Simulation summary

B2 CoHf (Pm-3m) by MACE-MPA-0 (machine-learned potential) (remark: not the ground state) -> average volume per atom 15.6 Å³/atom [experimental value: volume 15.84 Å³/atom (diffraction)]
ZnTe (F-43m) by GGA-PBE -> average volume per atom 29.3 Å³/atom [experimental value: volume 28.22 Å³/atom (diffraction)]